{"formula": "Ir2Si", "sg": "P-62m", "xc": "LDA", "D(E) averaged from about 0.2 eV below to about 0.2 eV above E_F [states/eV per atom]": 0.881}
{"formula": "TlRbK2Cl4", "sg": "P2/m", "xc": "HSE06", "computed E_g^dir [eV]": 5.215, "median of the optical transition energies [eV]": 10.26}
{"formula": "CaCuPH", "sg": "P6_3mc", "xc": "r²SCAN", "average volume per atom [Å³ per atom]": 15.6}
{"formula": "r-BN", "sg": "R3m", "case": "+3% shear strain between [1-100] and [11-20]", "xc": "vdW-DF-C09", "remark": "doubtful", "hole effective mass m_h* harmonically averaged over directions [m₀]": 0.909}
{"formula": "Sn5Mg2Se3Te4", "sg": "Imm2", "xc": "HSE06", "computed E_g^dir [eV]": 0.505}
{"formula": "Pt5Cu2Ni", "sg": "R-3m", "xc": "PBEsol", "ΔH_f [eV atom⁻¹]": 0.01}
{"formula": "CeRu2CP", "sg": "Cmcm", "measured": "a = 3.89 Å (on the paper's own axes)", "xc": "r²SCAN", "a-axis lattice constant [Å]": 3.861, "lattice constant b [Å]": 11.03, "unit cell dimension c [Å]": 7.037, "volumetric mass density [g/cm^3]": 8.537, "nearest-neighbor distance averaged over all atoms [Å]": 2.145, "minimum first-shell distance around Ce [Å]": 2.668}
{"formula": "MnCoSi", "sg": "I4mm", "case": "on the lattice of MnCoGe", "measured": "unstrained MnCoSi (TiNiSi type, Pnma): ordered moment = 2.6 μB (for Mn)", "xc": "LDA (VWN)", "D(E) averaged from about 0.2 eV below to about 0.2 eV above E_F [states/eV per atom]": 0.812, "average Fermi velocity [10⁵ m/s]": 2.538, "spin polarisation near the Fermi level [%]": 8.10, "maximum spin magnetic moment on a single atom [μ_B]": 1.927}
{"formula": "In5NAs3Sb", "sg": "R3m", "xc": "HSE06", "computed band-gap energy [eV]": 0.00}
{"formula": "NaTi2O4", "sg": "Imm2", "xc": "r²SCAN", "volumetric mass density [g/cm^3]": 3.617, "nearest-neighbor distance averaged over all atoms [Å]": 1.947, "a-axis lattice constant [Å]": 3.387, "lattice constant b [Å]": 4.066, "unit cell dimension c [Å]": 12.18, "minimum distance from Ti to any other atom [Å]": 1.874}
{"formula": "Au8Zn2Al", "sg": "C2/m", "case": "-2% biaxial strain parallel to (100)", "xc": "r²SCAN", "a-axis lattice constant [Å]": 14.94, "lattice constant b [Å]": 4.046, "unit cell dimension c [Å]": 6.295, "volumetric mass density [g/cm^3]": 15.68, "nearest-neighbor distance averaged over all atoms [Å]": 2.659, "minimum first-shell distance around Al [Å]": 2.646}
{"formula": "La4PtSe3", "sg": "Cmmm", "case": "+0.5% [010] uniaxial strain", "xc": "r²SCAN", "computed band-gap energy [eV]": 0.00}
{"formula": "HgGaBr4", "sg": "P-1", "xc": "GW (G₀W₀@r2SCAN)", "computed E_g^dir [eV]": 4.389}
{"formula": "R-Nb2O5", "sg": "C2/m", "case": "-1% biaxial strain in the (010) plane", "measured": "unstrained Nb2O5 (phase not stated): density = 4.6 g/cm³ (given as specific gravity)", "xc": "HSE06", "a-axis lattice constant [Å]": 12.71, "lattice constant b [Å]": 3.836, "unit cell dimension c [Å]": 3.927, "volumetric mass density [g/cm^3]": 4.613, "nearest-neighbor distance averaged over all atoms [Å]": 1.845, "minimum first-shell distance around O [Å]": 1.764}
{"formula": "V3Se4Te2", "sg": "P3m1", "case": "ferromagnetically ordered", "xc": "r2SCAN+D3(BJ)", "remark": "doubtful: it includes the strain energy of another functional's geometry", "ΔH_f [eV atom⁻¹]": -0.65}
{"formula": "ZnInGaSe3Te", "sg": "P1", "xc": "PBEsol+D3(BJ)", "hole effective mass m_h* harmonically averaged over directions [m₀]": 0.275}